Formula & Symmetry & Case & experiment & Functional & Average volume per atom [A^3/atom] \\
\hline
orthorhombic Co-Pd-Pt compound Co2Pd2Pt & Cmcm, no. 63 & - & - & r2SCAN meta-GGA & 13.6 \\
rhombohedral MgSi4C4O & R3m, no. 160 & - & - & r²SCAN+rVV10 & 10.2 \\
CrV4MoO9 & P-3 & - & - & HSE06 hybrid DFT & 10.2 \\
hexagonal niobium copper boride Nb7CuB16 & P6/mmm, no. 191 & ISPIN = 1 & - & r2SCAN meta-GGA & 9.2 \\
trigonal tantalum niobium indium carbide TaNbInC & P-3m1, no. 164 & - & - & r2SCAN meta-GGA & 16.0 \\
cubic hafnium tungsten nitride Hf3WN6 & Ia-3, no. 206 & - & - & r2SCAN meta-GGA & 12.2 \\
orthorhombic gallium chromium oxide GaCrO4 & Cmcm, no. 63 & - & - & r²SCAN+U & 11.1 \\
V2S3 & P21/m & - & - & r2SCAN meta-GGA & 17.2 \\
hexagonal aluminum arsenide AlAs & P6_3, no. 173 & - & AlAs (F-43m): volume 22.67 Å³/atom (diffraction) & r²SCAN+rVV10 & 23.1 \\
tetragonal Ag2KSbS4 & I-42m, no. 121 & - & volume 25.01 Å³/atom (diffraction) & r²SCAN+rVV10 & 24.6 \\
tetragonal sodium zirconium aluminum silicide Na2ZrAl5Si2 & I4/mmm, no. 139 & - & - & r²SCAN+rVV10 & 19.2 \\
tetragonal CuBaSi4O10 & P4/ncc, no. 130 & - & volume 13.98 Å³/atom (298 K, diffraction) & r²SCAN+U & 14.2 \\
orthorhombic SiC & Pnnm, no. 58 & - & SiC (R3m): volume 10.34 Å³/atom (diffraction) & r2SCAN meta-GGA & 10.5 \\
tetragonal Ac7RaSb5Te2Se & P4/mmm, no. 123 & - & - & r²SCAN+rVV10 & 38.4 \\
monoclinic C16H17O2N & P2_1, no. 4 & - & - & r²SCAN+D4 & 8.4 \\
rhombohedral cesium potassium tin oxide CsKSn2O3 & R-3m, no. 166 & - & - & r²SCAN+rVV10 & 23.2 \\
monoclinic cesium aluminum tin oxide CsAlSnO4 & P2_1, no. 4 & - & - & r2SCAN meta-GGA & 18.7 \\
trigonal strontium magnesium nitride SrMg2N2 & P-3m1, no. 164 & - & - & r²SCAN+rVV10 & 14.2 \\
monoclinic chromium hafnium niobium telluride CrHfNb10Te16 & Pm, no. 6 & - & - & r2SCAN meta-GGA & 26.9 \\
trigonal W3Ni2CaBa6O18 & P-3m1, no. 164 & - & - & r²SCAN+U & 13.8 \\
monoclinic N8O16IF48P7 & Pm, no. 6 & ISPIN = 1 & - & HSE06+D3 & 12.7 \\
Heusler AlTaCo2 & - & - & - & r2SCAN meta-GGA & 12.9 \\
monoclinic InBe31PTe31 & Cm, no. 8 & - & - & r2SCAN meta-GGA & 22.8 \\
orthorhombic Cd4Mg11Li2Ge2Te18 & C222, no. 21 & - & - & r2SCAN meta-GGA & 33.7 \\
orthorhombic vanadium oxide VO2 & Pbca, no. 61 & - & VO2 (P21/c): volume 9.84 Å³/atom (diffraction) & r2SCAN meta-GGA & 10.2 \\
ZrIrPt2 & P4/mmm & - & - & r2SCAN meta-GGA & 15.9 \\
monoclinic Cs8S4H7Se3F & Pm, no. 6 & - & - & r²SCAN+rVV10 & 27.3 \\
SrNdAlGeO6 & R3 & - & - & r2SCAN meta-GGA & 10.8 \\
Si19C20 & P31m & - & - & r2SCAN meta-GGA & 10.2 \\
MgAl6SiP8 & Pm & - & - & r2SCAN meta-GGA & 20.7 \\
rhombohedral Be4B6O13 & R3m, no. 160 & - & - & HSE06 hybrid DFT & 7.7 \\
monoclinic cesium indium oxide Cs3InO3 & P2_1/c, no. 14 & - & - & HSE06 hybrid DFT & 25.7 \\